Compound; Symmetry; System; Method; Remark; Result; observed
rhombohedral AgP₂BiSe₆; R-3; 2D slab, 2 layers thick; PBE+D3(BJ); -; "avg. NN distance rNN 2.338 angstrom; thickness between the outermost atoms 10.15 angstrom; avg. interlayer spacing 6.585 angstrom"; -
orthorhombic ZrS₂; Pca2₁; -; DFT-PBEsol; -; electron effective mass m* 0.81 mₑ; -
orthorhombic NbPS; Immm; neutral missing Nb atom, 30-atom supercell, referenced to the pure elements; DFT-PBE; doubtful: it includes the strain energy of another functional's geometry; defect formation enthalpy ΔHf 2.23 eV; -
HfZrTi2O8; Pm; N substituting for O (site 7 of 8), 1 in 16; RPBE; -; "total spin magnetic moment of the cell 1.001 Bohr magnetons; maximum spin magnetic moment on a single atom 0.529 Bohr magnetons"; -
monoclinic Cd₂AsP₃; C2; neutral interstitial P, 24-atom supercell, referenced to the pure elements; DFT-PBE; doubtful: it includes the strain energy of another functional's geometry; defect formation enthalpy ΔHf 2.11 eV; -
rhombohedral ZrNbCN(11-20) surface; R3m; film 6.4 angstroms in thickness; DFT-PBEsol; -; work function Φ 3.50 eV; -
monoclinic Hf₃NbN₄(100) surface; C2/m; film 10.4 angstroms in thickness; DFT-r2SCAN; doubtful: it includes the strain energy of another functional's geometry; γ_surf 2.82 J/m²; -
triclinic La₉Pd₄Pt₂; P1; -; rSCAN; doubtful: it includes the strain energy of another functional's geometry; mixing energy relative to La₃Pt₂ and La₃Pd₂ in the R-3 structure -2.105 meV per atom; -
tetragonal Sr₂ZrTiO₆; P4mm; -; DFT-PBEsol; -; formation energy from the elements -3.28 eV/atom; -
CdGeP₂ chalcopyrite; -; Mg-for-Cd substitution, substituted fraction x = 1/8; HSE06@PBE; -; "theoretical width of the largest electronic gap close to EF 1.685 eV; theoretical ε(lowest unoccupied) − ε(highest occupied) 1.685 eV"; undoped CdGeP2 (I-42d): band gap 1.8 eV
ScAlN2; P4/mmm; neutral Sc vacancy, 32-atom cell; DFT (LDA); -; "theoretical width of the largest electronic gap close to EF 1.374 eV; theoretical ε(lowest unoccupied) − ε(highest occupied) 0.000 eV"; -
monoclinic PdNiSi₂; P2₁/m; Pt-for-Pd substitution, substituted fraction x = 1/8; DFT-PBE; -; "length of lattice vector a 5.419 angstrom; unit-cell edge length b 3.412 angstrom; lattice parameter c 5.932 angstrom; avg. dopant–NN distance (10 neighbors) 2.642 angstrom; relative change in volume per atom 0.134 %"; -
trigonal RhPd₂; P-3m1; neutral antisite Rh on the Pd sublattice, 27-atom cell, Pd-rich growth conditions; DFT-r2SCAN; -; defect formation enthalpy ΔHf -0.10 eV; -
SrCaCl4; R-3m; -; DFT-PBE; -; reciprocal of the direction-averaged inverse hole effective mass 1.087 mₑ; -
rhombohedral TiCrC₂; R-3m; neutral missing Cr atom, 28-atom supercell, referenced to the pure elements; DFT-PBEsol; -; defect formation enthalpy ΔHf 4.97 eV; -
zinc-blende SiC(110) surface; -; 12.3 Å thick hydrogen-passivated film; HSE06+D3(BJ); -; theoretical Eg 2.74 eV; bulk SiC (3C, F-43m): band gap 2.2 eV (bulk)
BaHg; R-3m; -; TPSS; -; theoretical Eg 0.00 eV; BaHg (CsCl type, Pm-3m): band gap 0 eV (a metal, no gap)
monoclinic SiGe; Cm; neutral antisite Si on the Ge sublattice (site 3 of 5), 30-atom cell, Si-rich growth conditions; AM05; doubtful: it includes the strain energy of another functional's geometry; defect formation enthalpy ΔHf 0.02 eV; -
rhombohedral InGaPAs; R3m; neutral missing P atom, 28-atom supercell, referenced to the pure elements; DFT-PBE; -; defect formation enthalpy ΔHf 2.39 eV; -
MgCdZn6O8; Cm; -; DFT-PBEsol; -; formation energy from the elements -1.55 eV/atom; -
SnGe; P63mc; neutral Sn-on-Ge antisite, 36-atom cell, Ge-rich; DFT-PBEsol; -; defect formation enthalpy ΔHf 0.02 eV; -
trigonal TlAlPAs(11-20) surface; P3m1; film 6.2 angstroms in thickness; PBE0@PBE; -; theoretical Eg 2.02 eV; -
monoclinic Pt₂NiCuAl₄; C2; Pb-for-Pt substitution (next to 8 Al, 2 Cu, 1 Ni and 3 Pt), substituted fraction x = 1/8; DFT (LDA); -; average DOS within approximately ±0.4 eV of the Fermi level 0.330 states/eV per atom; -
Ti4TeS3; P-6m2; neutral S vacancy (site 1 of 2), 32-atom cell; SCAN; -; average DOS within approximately ±0.4 eV of the Fermi level 0.718 states/eV per atom; -
monoclinic BiSb₃S₆; Cm; -; rev-vdW-DF2; -; electron effective mass m* 0.24 mₑ; -
δ-AuSn; P6₃/mmc; Pd-for-Au substitution, Pd doping level: 6.25%; DFT-PBEsol; -; average DOS within approximately ±0.4 eV of the Fermi level 0.304 states/eV per atom; -
tetragonal ZrTiN₂; P4/mmm; neutral interstitial O, 32-atom supercell, referenced to the pure elements; DFT-r2SCAN; doubtful: it includes the strain energy of another functional's geometry; defect formation enthalpy ΔHf -0.54 eV; -
trigonal VS₂; P-3m1; 2D slab, 1 ML; PBE+D3(BJ); -; formation energy from the elements -0.87 eV/atom; -
triclinic Al₅InP₂As₃Sb; P1; -; DFT-r2SCAN; -; volume per atom 23.9 Å³ per atom; -
hexagonal LiCuS(11-20) surface; P6₃/mmc; film 7.8 angstroms in thickness; B3LYP; -; E_vac − E_VBM 6.39 eV; -
CdInAlO4; R3m; (11-20) surface, 5.0 Å film; WC; doubtful: it includes the strain energy of another functional's geometry; γ_surf 1.20 J/m²; -
cubic CdO(110) surface; F-43m; film 3.6 angstroms in thickness; PBE+D3; -; theoretical lowest direct band-gap energy E_dir 1.176 eV; bulk CdO (Fm-3m): smallest direct gap 2.28 eV (100 K, thermoreflectance)